| formula | space group | case | lab value | method | remark | result |
|---|---|---|---|---|---|---|
| YScIn | P3m1 | 4 + 4 superlattice | - | vdW-DF2 | doubtful | DOS within ~0.4 eV of E_F 1.168 states/eV per atom |
| Ba2F2IBr | P4mm | periodic 1/1 multilayer | - | WC | - | theoretical VBM–CBM gap 4.51 eV |
| Zn2CdMgO4 | Pm | periodic 1/1 multilayer | - | PBE | - | hole effective mass m_h* harmonically averaged over directions 0.508 m_e |
| SnS2 | - | atomically thin sheet, parallel-stacked bilayer, S on top of Sn | - | LDA | - | ionization potential 6.89 eV |
| ordered Mo0.5W0.5N | P-3m1 | periodic 1/1 multilayer | - | PBE | - | bulk modulus K 364 GPa |
| CoPdPtNi2 | Pm | 1 + 1 superlattice | - | PBE | - | DOS within ~0.4 eV of E_F 1.263 states/eV per atom; spin polarisation near the Fermi level -61.07 %; maximum site-projected spin moment 1.924 μ_B |
| TiZrSrBaO6 | Pmm2 | periodic 2/2 multilayer | - | LAK | doubtful: it includes the strain energy of another functional's geometry | formation enthalpy -3.54 eV/atom |
| WSe2 | - | sheet, two layers, parallel, Se over W | - | PBE+D3(BJ) | doubtful | ionization potential 4.95 eV |
| Ti2ZrHfSi2Ge2 | Pm | periodic 1/1 multilayer | - | PET-MAD-S 1.6 (machine-learned potential) | - | mean atomic volume 16.7 Å3/atom |
| Cr2Se2Te | - | atomically thin sheet | - | rev-vdW-DF2 | - | magnetic moment per atom 1.20 μ_B/atom |
| PbI2 | - | sheet, two layers, parallel, I over Pb | - | revPBE+D3 | - | ionization potential 6.27 eV |
| PtPdGeSi | Pmc21 | periodic 1/1 multilayer | - | r2SCAN | - | formation enthalpy -0.51 eV/atom |
| ordered AlSb0.5As0.5 | P-4m2 | periodic 1/1 multilayer | - | PBE | - | effective mass of electrons 0.11 m_e |
| GaWB | Cmcm | - | - | r2SCAN | - | formation enthalpy -0.14 eV/atom |
| TiAg4Se4 | I-42m | - | - | LDA | - | mean atomic volume 23.1 Å3/atom |
| ZnCd2Pt | Pmm2 | - | - | PBE | - | formation enthalpy -0.18 eV/atom |
| LuTlPI | - | sheet | - | HSE06 | - | theoretical E_g^dir 3.412 eV |
| FeCoB2 | Amm2 | - | - | PBEsol | - | lattice constant a 3.001 angstrom; unit-cell edge length b 2.813 angstrom; length of lattice vector c 7.242 angstrom; density ρ 7.411 g/cm^3; mean NN distance 1.958 angstrom; mean Co–neighbor distance (7 nearest neighbors) 2.097 angstrom |
| Bi2SeTe2 | - | sheet, two layers, turned 180°, Te over Te | - | HSE06 | - | ionization potential 5.50 eV |
| WO2 | - | atomically thin sheet, bilayer, one layer rotated by 180°, O at the hollow site | - | PBE0@PBE | - | theoretical VBM–CBM gap 2.67 eV |
| Co2WMoTa4 | P4/nmm | periodic 2/2 multilayer | - | MACE-MPA-0 (machine-learned potential) | - | mean atomic volume 15.6 Å3/atom |
| cubic LaAlO3 | - | - | volume 11.08 Å³/atom (diffraction) | MACE-MPA-0 (machine-learned potential) | - | mean atomic volume 11.1 Å3/atom |
| K2PtSeS | Pmmm | 1 + 1 superlattice | - | LDA | - | density ρ 5.338 g/cm^3; mean NN distance 2.721 angstrom; lattice constant a 3.651 angstrom; unit-cell edge length b 7.012 angstrom; length of lattice vector c 9.339 angstrom; mean S–neighbor distance (2 nearest neighbors) 2.365 angstrom |
| SnPdNiAu | P3m1 | - | - | MS2 | - | DOS within ~0.4 eV of E_F 0.495 states/eV per atom |